Relaxed structures from a DFT study of Sc on Li's site in LiTaO3 (R3c)

They can include metastable forms and reference structures, such as a clean host or a free molecule. Learned potentials proposed many of the starting structures, and made any amorphous part.

A periodic cell (Li15O48ScTa16, charge +2), relaxed in r2SCAN with forces of up to 0.39 eV/Å left:
80
Lattice="5.1374 -8.8982 0 -5.1374 -8.8982 0 -5.1374 -2.9661 -9.201" pbc="T T T"
Li -7.671 -16.283 -9.162
Li -2.609 -16.303 -9.164
Li -5.118 -11.904 -9.165
Sc 0.004 -11.868 -9.167
Ta -5.137 -14.829 -8.452
Ta -7.595 -10.347 -8.483
Ta -2.656 -10.302 -8.481
Ta -5.164 -6.048 -8.485
O -4.206 -19.547 -7.606
O -1.515 -11.664 -7.602
O -4.548 -4.377 -7.608
O -4.128 -16.157 -7.51
O -6.792 -15.035 -7.511
O -1.656 -15.043 -7.509
O -4.486 -13.288 -7.517
O -6.691 -11.707 -7.507
O -4.228 -10.572 -7.495
O -7.039 -8.843 -7.499
O -1.92 -8.833 -7.517
O -4.137 -7.276 -7.495
Li -5.123 -17.805 -6.911
Li -2.562 -13.332 -6.908
Li -2.589 -4.451 -6.915
Li -5.135 -8.897 -6.773
Ta -2.579 -16.311 -6.154
Ta -5.133 -11.88 -6.153
Ta -2.559 -7.408 -6.153
Ta 0.002 -11.869 -6.112
O -3.575 -17.654 -5.223
O -3.225 -14.78 -5.203
O -6.129 -13.199 -5.197
O -1.003 -13.201 -5.235
O -3.472 -12.066 -5.22
O -5.768 -10.336 -5.211
O -0.651 -10.325 -5.239
O -3.568 -8.728 -5.207
O -6.068 -7.623 -5.204
O -0.913 -7.61 -5.199
O -3.22 -5.869 -5.226
O -3.476 -3.167 -5.235
Li -7.683 -10.374 -4.586
Li -2.582 -10.369 -4.581
Li -5.136 -5.951 -4.58
Li 0.002 -5.93 -4.593
Ta -2.585 -13.367 -3.886
Ta -5.137 -8.898 -3.872
Ta -0.007 -8.876 -3.888
Ta -2.545 -4.452 -3.886
O -1.635 -18.008 -2.893
O -1.56 -14.656 -2.917
O -4.223 -13.544 -2.912
O 0.925 -13.536 -2.923
O -1.909 -11.823 -2.928
O -4.131 -10.207 -2.892
O 0.99 -10.227 -2.921
O -1.635 -9.112 -2.918
O -4.5 -7.369 -2.897
O 0.659 -7.363 -2.915
O -1.569 -5.782 -2.912
O -1.931 -2.919 -2.925
Li -2.537 -16.313 -2.28
Li 0.001 -11.863 -2.253
Li -2.581 -7.436 -2.288
Li -0.01 -2.94 -2.282
Ta 0.038 -14.759 -1.616
Ta -2.52 -10.451 -1.619
Ta 2.49 -10.391 -1.618
Ta 0.001 -5.936 -1.617
O -1.003 -16.133 -0.632
O -0.641 -13.284 -0.616
O -3.579 -11.69 -0.609
O 1.556 -11.71 -0.612
O -0.911 -10.591 -0.61
O -3.192 -8.856 -0.638
O 1.95 -8.845 -0.615
O -0.979 -7.271 -0.622
O -3.494 -6.151 -0.608
O 1.648 -6.113 -0.619
O -0.663 -4.413 -0.624
O -0.937 -1.704 -0.631

A periodic cell (Li37O114ScTa38, charge +2), relaxed in r2SCAN:
190
Lattice="7.706 10.3812 4.6005 12.8434 -1.483 -4.6005 -5.1374 11.8642 -4.6005" pbc="T T T"
Sc 7.707 10.381 -9.175
O 8.305 8.971 -7.623
O 6.186 10.569 -7.622
O 8.629 11.606 -7.623
Li 5.137 8.907 -6.896
Li 10.263 8.893 -6.899
Li 7.714 13.342 -6.897
Ta 10.296 5.931 -6.168
Ta 2.558 10.363 -6.168
Ta 10.265 14.848 -6.167
Ta 7.707 10.381 -6.131
O 7.052 11.914 -5.25
O 12.195 3.028 -5.23
O 9.275 4.615 -5.219
O 6.786 5.723 -5.228
O 11.93 5.733 -5.216
O 4.495 7.463 -5.227
O 9.625 7.473 -5.244
O 1.569 9.049 -5.215
O 6.709 9.049 -5.248
O 11.843 9.059 -5.224
O -0.907 10.174 -5.229
O 4.229 10.176 -5.244
O 9.361 10.184 -5.25
O 1.929 11.909 -5.221
O 12.203 11.914 -5.229
O 4.133 13.509 -5.227
O 9.268 13.497 -5.242
O 6.784 14.624 -5.226
O 11.917 14.623 -5.22
O 9.622 16.365 -5.217
O 11.833 17.945 -5.228
Li 10.277 2.988 -4.574
Li 2.569 7.407 -4.565
Li 7.708 7.407 -4.566
Li 12.851 7.418 -4.565
Li 0.02 11.851 -4.574
Li 5.131 11.866 -4.565
Li 10.282 11.868 -4.566
Li 7.701 16.316 -4.565
Li 12.824 16.302 -4.574
Ta 10.185 0.069 -3.899
Ta 7.716 4.451 -3.886
Ta 12.849 4.451 -3.868
Ta -0.002 8.892 -3.868
Ta 5.122 8.896 -3.877
Ta 10.283 8.886 -3.877
Ta 2.565 13.336 -3.886
Ta -2.464 13.39 -3.899
Ta 7.711 13.361 -3.877
Ta 12.835 13.355 -3.886
Ta 15.396 17.684 -3.899
Ta 10.269 17.8 -3.868
O 8.608 -0.188 -2.916
O 5.78 1.536 -2.932
O 10.924 1.537 -2.933
O 3.566 3.125 -2.924
O 8.71 3.123 -2.927
O 13.854 3.118 -2.929
O 6.054 4.246 -2.929
O 11.197 4.241 -2.923
O 3.212 5.982 -2.929
O 8.35 5.98 -2.927
O 13.49 5.981 -2.922
O 1.001 7.574 -2.919
O 6.142 7.583 -2.931
O 11.279 7.572 -2.926
O -1.66 8.689 -2.93
O 3.485 8.693 -2.928
O 8.627 8.691 -2.935
O 13.764 8.691 -2.929
O 0.642 10.429 -2.924
O 5.781 10.43 -2.936
O 10.912 10.428 -2.934
O 16.06 10.426 -2.926
O -1.564 12.018 -2.93
O 3.571 12.025 -2.925
O 8.709 12.026 -2.934
O 13.845 12.02 -2.927
O 0.918 13.142 -2.929
O 6.064 13.136 -2.933
O 11.196 13.141 -2.926
O 16.33 13.138 -2.931
O -1.899 14.886 -2.917
O 3.218 14.881 -2.93
O 8.353 14.883 -2.928
O 13.49 14.882 -2.93
O 16.408 16.448 -2.915
O 1.007 16.474 -2.929
O 6.141 16.474 -2.927
O 11.278 16.476 -2.921
O 3.491 17.596 -2.925
O 8.626 17.593 -2.921
O 13.757 17.592 -2.931
O 10.923 19.34 -2.931
Li 7.69 1.495 -2.253
Li 5.137 5.942 -2.273
Li 10.274 5.932 -2.274
Li 15.394 5.919 -2.271
Li -0.002 5.952 -2.271
Li 2.569 10.38 -2.274
Li 7.706 10.38 -2.276
Li 12.833 10.375 -2.273
Li 0.019 14.837 -2.252
Li 5.146 14.823 -2.273
Li 10.273 14.829 -2.274
Li 15.408 14.809 -2.253
Li 7.725 19.27 -2.27
Ta 0.031 3.042 -1.634
Ta 5.156 2.988 -1.607
Ta 10.277 2.963 -1.581
Ta 2.567 7.411 -1.576
Ta 7.706 7.415 -1.584
Ta 12.848 7.414 -1.575
Ta 17.9 7.402 -1.634
Ta -0.003 11.862 -1.581
Ta 5.138 11.863 -1.584
Ta 10.275 11.863 -1.585
Ta 15.383 11.868 -1.607
Ta 2.58 16.285 -1.607
Ta 7.704 16.316 -1.576
Ta 12.844 16.316 -1.581
Ta 5.188 20.698 -1.634
O 1.932 0.043 -0.652
O 19.549 10.55 -0.651
O 1.64 20.553 -0.652
O 4.144 1.632 -0.637
O 1.638 2.751 -0.624
O 6.782 2.757 -0.628
O 4.488 4.494 -0.627
O 9.623 4.497 -0.627
O 1.561 6.091 -0.623
O 6.698 6.095 -0.63
O 11.839 6.091 -0.628
O 4.214 7.206 -0.625
O 9.354 7.209 -0.624
O 14.495 7.205 -0.625
O 7.064 8.947 -0.627
O 12.204 8.947 -0.626
O 17.351 8.943 -0.625
O 1.925 8.95 -0.63
O 4.136 10.542 -0.623
O 9.272 10.542 -0.625
O 14.417 10.538 -0.625
O 1.652 11.666 -0.626
O 6.785 11.657 -0.627
O 11.924 11.652 -0.631
O 17.066 11.671 -0.638
O 4.5 13.4 -0.632
O 9.632 13.396 -0.625
O 14.773 13.394 -0.629
O 1.566 14.995 -0.627
O 6.703 14.994 -0.624
O 11.846 14.984 -0.625
O 4.216 16.114 -0.626
O 9.357 16.106 -0.629
O 1.912 17.843 -0.639
O 7.065 17.851 -0.626
O 4.132 19.453 -0.623
Li 7.696 4.45 0.021
Li 2.565 4.462 0.032
Li 5.14 8.894 0.006
Li 10.277 8.9 0.006
Li 15.403 8.886 0.032
Li 7.704 13.347 0.006
Li 12.848 13.336 0.021
Li 2.576 13.355 0.021
Li 5.152 17.793 0.032
Ta 5.133 5.925 0.713
Ta 10.264 5.905 0.697
Ta 2.549 10.403 0.697
Ta 7.706 10.381 0.703
Ta 12.85 10.381 0.713
Ta 5.133 14.836 0.713
Ta 10.302 14.835 0.697
O 3.487 5.722 1.679
O 5.773 7.466 1.67
O 10.934 7.455 1.665
O 3.556 9.05 1.668
O 8.707 9.069 1.692
O 13.85 9.059 1.681
O 6.068 10.172 1.69
O 11.198 10.167 1.671
O 8.343 11.906 1.689
O 6.146 13.514 1.672
O 8.627 14.641 1.666
O 5.779 16.366 1.679
Li 7.696 7.426 2.3
Li 5.152 11.866 2.301
Li 10.27 11.85 2.297

A periodic cell (Li15O48ScTa16, charge +2), relaxed in r2SCAN with forces of up to 0.33 eV/Å left:
80
Lattice="5.1374 -8.8982 0 -5.1374 -8.8982 0 -5.1374 -2.9661 -9.201" pbc="T T T"
Li -5.159 -11.825 -9.175
Li -7.67 -7.41 -9.171
Li -2.59 -7.435 -9.181
Ta -2.605 -10.374 -8.457
Ta -7.694 -10.346 -8.459
Ta -5.126 -5.955 -8.457
Ta -5.136 -14.825 -8.444
O -4.202 -19.467 -7.523
O -4.141 -16.153 -7.48
O -6.786 -15.021 -7.479
O -1.638 -15.041 -7.503
O -4.482 -13.296 -7.483
O -6.692 -11.682 -7.509
O -1.587 -11.688 -7.522
O -4.24 -10.57 -7.49
O -7.041 -8.827 -7.499
O -1.938 -8.844 -7.504
O -4.132 -7.274 -7.493
O -4.487 -4.411 -7.531
Li -5.139 -8.885 -7.032
Li -7.724 -13.311 -6.9
Li -2.534 -13.344 -6.903
Li -0.023 -8.926 -6.906
Ta -2.589 -16.309 -6.182
Ta -5.13 -11.878 -6.183
Ta -0.003 -11.864 -6.235
Ta -2.554 -7.391 -6.184
O -3.531 -17.633 -5.185
O -3.223 -14.767 -5.22
O -6.145 -13.197 -5.22
O -1.032 -13.153 -5.242
O -3.511 -12.026 -5.184
O -5.818 -10.347 -5.16
O -0.603 -10.311 -5.246
O -3.545 -8.751 -5.164
O -6.058 -7.583 -5.159
O -0.915 -7.606 -5.209
O -3.239 -5.911 -5.191
O -3.502 -3.203 -5.238
Li -0.027 -14.734 -4.641
Li -2.478 -10.396 -4.649
Li 2.505 -10.434 -4.645
Li -0.001 -5.927 -4.54
Ta -5.138 -8.897 -4.024
Ta -2.59 -13.366 -3.915
Ta -0.017 -8.862 -3.912
Ta -2.54 -4.448 -3.919
O -1.548 -14.636 -2.927
O -4.214 -13.546 -2.92
O 0.915 -13.549 -2.937
O -1.919 -11.802 -2.942
O 1.005 -10.22 -2.935
O -1.632 -9.121 -2.922
O 0.648 -7.36 -2.922
O -1.564 -5.763 -2.921
O -1.951 -2.913 -2.927
O -1.528 -17.979 -2.725
O -4.212 -10.125 -2.734
O -4.539 -7.483 -2.723
Li -0.001 -11.851 -2.382
Li -2.529 -7.415 -2.271
Li 2.556 -7.367 -2.276
Li -0.038 -2.987 -2.279
Ta 0.028 -14.691 -1.616
Ta -2.476 -10.47 -1.618
Ta 2.441 -10.42 -1.616
Ta -0.001 -5.929 -1.582
Sc -5.14 -8.886 -1.051
O -1.025 -16.086 -0.62
O -0.686 -13.26 -0.591
O -3.546 -11.684 -0.587
O 1.552 -11.748 -0.593
O -0.879 -10.569 -0.589
O -3.154 -8.86 -0.624
O 1.929 -8.872 -0.592
O -1.017 -7.238 -0.621
O -3.52 -6.118 -0.591
O 1.639 -6.146 -0.61
O -0.627 -4.389 -0.619
O -0.965 -1.729 -0.621

A periodic cell (Li15O48ScTa16, charge +2), relaxed in HSE06 with forces of up to 0.25 eV/Å left:
80
Lattice="5.1374 -8.8982 0 -5.1374 -8.8982 0 -5.1374 -2.9661 -9.201" pbc="T T T"
Li -7.67 -16.285 -9.172
Li -2.608 -16.303 -9.175
Li -5.12 -11.906 -9.176
Sc 0.004 -11.868 -9.16
Ta -5.138 -14.83 -8.452
Ta -7.602 -10.349 -8.481
Ta -2.649 -10.309 -8.48
Ta -5.161 -6.041 -8.483
O -4.205 -19.561 -7.611
O -1.503 -11.657 -7.606
O -4.561 -4.368 -7.612
O -4.126 -16.142 -7.506
O -1.643 -15.054 -7.509
O -6.78 -15.046 -7.51
O -4.502 -13.291 -7.514
O -6.688 -11.69 -7.504
O -4.213 -10.581 -7.495
O -7.056 -8.85 -7.498
O -1.938 -8.838 -7.515
O -4.138 -7.257 -7.492
Li -5.126 -17.808 -6.923
Li -2.562 -13.334 -6.921
Li -2.588 -4.452 -6.927
Li -5.136 -8.9 -6.784
Ta -2.578 -16.313 -6.155
Ta -5.132 -11.878 -6.155
Ta -2.56 -7.409 -6.155
Ta 0.001 -11.868 -6.115
O -3.578 -17.637 -5.219
O -3.207 -14.784 -5.201
O -6.132 -13.182 -5.194
O -1.004 -13.183 -5.231
O -3.484 -12.077 -5.217
O -5.753 -10.339 -5.21
O -0.633 -10.33 -5.236
O -3.571 -8.713 -5.205
O -6.078 -7.634 -5.203
O -0.925 -7.62 -5.196
O -3.203 -5.873 -5.223
O -3.49 -3.178 -5.232
Li -5.134 -14.83 -4.605
Li -7.683 -10.376 -4.597
Li -2.581 -10.37 -4.593
Li -5.136 -5.952 -4.591
Ta -2.583 -13.369 -3.886
Ta -5.138 -8.899 -3.868
Ta -0.01 -8.878 -3.888
Ta -2.546 -4.452 -3.886
O -1.623 -18.018 -2.891
O -1.559 -14.641 -2.912
O -4.211 -13.553 -2.91
O 0.935 -13.549 -2.918
O -1.927 -11.823 -2.922
O -4.13 -10.19 -2.887
O 0.995 -10.211 -2.915
O -1.624 -9.122 -2.915
O -4.517 -7.374 -2.894
O 0.643 -7.368 -2.912
O -1.567 -5.766 -2.906
O -1.948 -2.922 -2.92
Li -2.535 -16.317 -2.289
Li 0 -11.865 -2.261
Li -2.586 -7.441 -2.294
Li -0.012 -2.938 -2.292
Ta 0.038 -14.765 -1.612
Ta -2.526 -10.448 -1.614
Ta 2.494 -10.388 -1.615
Ta 0.002 -5.936 -1.621
O -0.992 -16.142 -0.624
O -0.624 -13.29 -0.613
O -3.58 -11.673 -0.605
O 1.557 -11.692 -0.608
O -0.924 -10.6 -0.608
O -3.206 -8.857 -0.628
O 1.965 -8.85 -0.612
O -0.985 -7.252 -0.617
O -3.506 -6.16 -0.606
O 1.638 -6.127 -0.617
O -0.643 -4.413 -0.621
O -0.932 -1.691 -0.624

A periodic cell (Li15O48ScTa16, charge +1, net moment 1 μB), relaxed in HSE06 with forces of up to 0.13 eV/Å left:
80
Lattice="5.1374 -8.8982 0 -5.1374 -8.8982 0 -5.1374 -2.9661 -9.201" pbc="T T T"
Li -7.676 -16.286 -9.187
Li -2.596 -16.334 -9.157
Li -5.139 -11.894 -9.181
Sc -10.216 -11.829 -9.106
Ta -5.139 -14.823 -8.458
Ta -7.627 -10.397 -8.516
Ta -2.646 -10.319 -8.48
Ta -5.155 -6.029 -8.498
O -1.533 -11.667 -7.59
O -4.541 -4.365 -7.599
O -4.257 -19.532 -7.525
O -4.142 -16.127 -7.505
O -6.782 -15.045 -7.514
O -1.636 -15.027 -7.511
O -4.503 -13.286 -7.523
O -6.706 -11.727 -7.502
O -4.222 -10.576 -7.5
O -7.102 -8.816 -7.485
O -1.935 -8.844 -7.509
O -4.14 -7.251 -7.494
Li -5.116 -17.804 -6.913
Li -2.558 -13.327 -6.905
Li -2.592 -4.46 -6.917
Li -5.172 -8.9 -6.825
Ta -2.549 -16.341 -6.196
Ta -5.149 -11.876 -6.167
Ta -2.56 -7.414 -6.16
Ta 0.011 -11.841 -6.119
O -3.578 -17.622 -5.201
O -3.21 -14.785 -5.211
O -6.132 -13.186 -5.189
O -1.009 -13.183 -5.234
O -3.497 -12.075 -5.23
O -5.766 -10.339 -5.218
O -0.654 -10.334 -5.194
O -3.568 -8.718 -5.209
O -6.062 -7.632 -5.202
O -0.928 -7.617 -5.198
O -3.2 -5.875 -5.22
O -3.49 -3.178 -5.212
Li -5.115 -14.836 -4.598
Li -0.009 -14.835 -4.606
Li -7.692 -10.369 -4.597
Li -2.584 -10.385 -4.593
Ta -2.587 -13.388 -3.923
Ta -5.138 -8.897 -3.876
Ta 0 -8.885 -3.894
Ta -2.541 -4.457 -3.879
O -1.625 -18.019 -2.902
O -1.556 -14.655 -2.92
O 0.934 -13.551 -2.914
O -4.205 -13.545 -2.919
O -1.925 -11.836 -2.938
O -4.128 -10.209 -2.916
O 1.01 -10.207 -2.908
O -1.621 -9.12 -2.919
O -4.511 -7.38 -2.897
O 0.631 -7.368 -2.901
O -1.574 -5.768 -2.896
O -1.94 -2.927 -2.91
Li -2.541 -16.314 -2.291
Li -5.138 -11.854 -2.298
Li -0.001 -11.859 -2.275
Li -2.579 -7.459 -2.288
Ta 0.025 -14.769 -1.62
Ta -2.526 -10.461 -1.645
Ta 2.515 -10.384 -1.601
Ta 0.015 -5.937 -1.616
O -3.17 -8.857 -0.688
O -0.992 -16.149 -0.622
O -0.625 -13.294 -0.617
O -3.58 -11.684 -0.604
O 1.571 -11.694 -0.606
O -0.921 -10.609 -0.624
O 1.951 -8.846 -0.616
O -0.927 -7.2 -0.562
O -3.519 -6.176 -0.614
O 1.669 -6.119 -0.621
O -0.648 -4.387 -0.628
O -0.918 -1.656 -0.619

A periodic cell (Li15O48ScTa16, charge +2), relaxed in DD-RSH-CAM with forces of up to 0.21 eV/Å left:
80
Lattice="5.1374 -8.8982 0 -5.1374 -8.8982 0 -5.1374 -2.9661 -9.201" pbc="T T T"
Li -7.667 -16.286 -9.182
Li -2.609 -16.3 -9.185
Li -5.122 -11.909 -9.185
Sc 0.004 -11.867 -9.152
Ta -5.138 -14.83 -8.451
Ta -7.602 -10.348 -8.48
Ta -2.65 -10.309 -8.479
Ta -5.162 -6.042 -8.481
O -4.191 -19.572 -7.605
O -1.501 -11.639 -7.6
O -4.577 -4.376 -7.607
O -4.116 -16.123 -7.503
O -6.769 -15.063 -7.507
O -1.635 -15.071 -7.506
O -4.523 -13.293 -7.511
O -6.678 -11.674 -7.502
O -4.201 -10.6 -7.49
O -7.079 -8.851 -7.493
O -1.956 -8.838 -7.513
O -4.127 -7.236 -7.488
Li -5.128 -17.803 -6.934
Li -7.72 -13.351 -6.937
Li -2.565 -13.338 -6.932
Li -5.136 -8.9 -6.792
Ta -2.578 -16.312 -6.153
Ta -5.132 -11.88 -6.152
Ta -2.558 -7.409 -6.152
Ta 0.002 -11.868 -6.12
O -3.587 -17.619 -5.214
O -3.188 -14.784 -5.196
O -6.141 -13.165 -5.189
O -1.012 -13.166 -5.227
O -3.494 -12.094 -5.212
O -5.736 -10.34 -5.209
O -0.614 -10.331 -5.232
O -3.579 -8.698 -5.204
O -6.087 -7.648 -5.202
O -0.936 -7.636 -5.191
O -3.183 -5.874 -5.218
O -3.5 -3.194 -5.228
Li -5.135 -14.83 -4.62
Li -7.682 -10.374 -4.609
Li -2.582 -10.371 -4.604
Li -5.135 -5.953 -4.603
Ta -2.584 -13.37 -3.883
Ta -5.138 -8.899 -3.869
Ta -0.01 -8.876 -3.885
Ta -2.544 -4.452 -3.883
O -1.617 -18.031 -2.892
O -1.549 -14.626 -2.908
O -4.201 -13.574 -2.906
O 0.947 -13.566 -2.915
O -1.948 -11.826 -2.919
O -4.121 -10.178 -2.888
O 1.004 -10.192 -2.911
O -1.616 -9.136 -2.911
O -4.532 -7.373 -2.895
O 0.621 -7.367 -2.908
O -1.554 -5.747 -2.903
O -1.965 -2.922 -2.916
Li -2.535 -16.318 -2.302
Li 0 -11.865 -2.271
Li -5.149 -11.836 -2.305
Li -2.587 -7.44 -2.308
Ta 0.041 -14.766 -1.609
Ta -2.527 -10.451 -1.612
Ta 2.494 -10.385 -1.612
Ta 0.002 -5.936 -1.618
O -0.998 -16.125 -0.622
O -0.606 -13.293 -0.61
O -3.589 -11.663 -0.604
O 1.55 -11.675 -0.605
O -0.935 -10.616 -0.604
O -3.187 -8.862 -0.627
O 1.978 -8.847 -0.612
O -0.998 -7.237 -0.616
O -3.51 -6.173 -0.606
O 1.631 -6.146 -0.615
O -0.624 -4.41 -0.62
O -0.944 -1.704 -0.622

A periodic cell (Li15O48ScTa16, charge +1, net moment 1 μB), relaxed in DD-RSH-CAM with forces of up to 0.13 eV/Å left:
80
Lattice="5.1374 -8.8982 0 -5.1374 -8.8982 0 -5.1374 -2.9661 -9.201" pbc="T T T"
Li -7.672 -16.286 -9.197
Li -2.594 -16.335 -9.163
Li -5.14 -11.897 -9.19
Sc 0.049 -11.832 -9.102
Ta -5.138 -14.825 -8.457
Ta -7.627 -10.401 -8.515
Ta -2.652 -10.317 -8.478
Ta -5.155 -6.029 -8.492
O -1.533 -11.654 -7.592
O -4.556 -4.367 -7.602
O -4.267 -19.551 -7.522
O -4.133 -16.109 -7.5
O -6.771 -15.06 -7.511
O -1.626 -15.04 -7.507
O -4.523 -13.288 -7.52
O -6.697 -11.715 -7.498
O -4.213 -10.593 -7.496
O -7.115 -8.805 -7.474
O -1.956 -8.844 -7.506
O -4.13 -7.229 -7.49
Li -5.116 -17.803 -6.926
Li -2.561 -13.333 -6.914
Li -2.589 -4.46 -6.927
Li -5.173 -8.899 -6.833
Ta -2.545 -16.347 -6.195
Ta -5.15 -11.876 -6.166
Ta -2.559 -7.412 -6.16
Ta 0.013 -11.838 -6.121
O -3.59 -17.607 -5.196
O -3.191 -14.783 -5.207
O -6.139 -13.167 -5.183
O -1.015 -13.167 -5.236
O -3.506 -12.091 -5.226
O -5.749 -10.339 -5.217
O -0.638 -10.337 -5.188
O -3.574 -8.701 -5.207
O -6.07 -7.644 -5.195
O -0.939 -7.632 -5.194
O -3.18 -5.875 -5.216
O -3.504 -3.19 -5.206
Li -5.112 -14.835 -4.615
Li -7.69 -10.367 -4.608
Li -2.585 -10.385 -4.603
Li -5.145 -5.937 -4.617
Ta -2.587 -13.394 -3.923
Ta -5.136 -8.897 -3.878
Ta -0.001 -8.879 -3.889
Ta -2.539 -4.456 -3.877
O -1.616 -18.033 -2.9
O -1.545 -14.638 -2.915
O -4.193 -13.561 -2.919
O 0.947 -13.568 -2.91
O -1.942 -11.834 -2.939
O -4.12 -10.198 -2.918
O 1.016 -10.187 -2.905
O -1.612 -9.133 -2.91
O -4.527 -7.381 -2.896
O 0.617 -7.363 -2.903
O -1.561 -5.749 -2.893
O -1.957 -2.927 -2.906
Li -2.537 -16.313 -2.304
Li -5.137 -11.856 -2.312
Li 0 -11.86 -2.284
Li -2.582 -7.461 -2.294
Ta 0.029 -14.771 -1.616
Ta -2.528 -10.464 -1.64
Ta 2.512 -10.383 -1.601
Ta 0.015 -5.939 -1.613
O -3.182 -8.872 -0.688
O -0.996 -16.137 -0.616
O -0.606 -13.298 -0.613
O -3.587 -11.674 -0.609
O 1.564 -11.676 -0.601
O -0.932 -10.624 -0.621
O 1.965 -8.843 -0.618
O -0.927 -7.185 -0.568
O -3.522 -6.191 -0.612
O 1.665 -6.133 -0.623
O -0.626 -4.382 -0.628
O -0.93 -1.665 -0.613
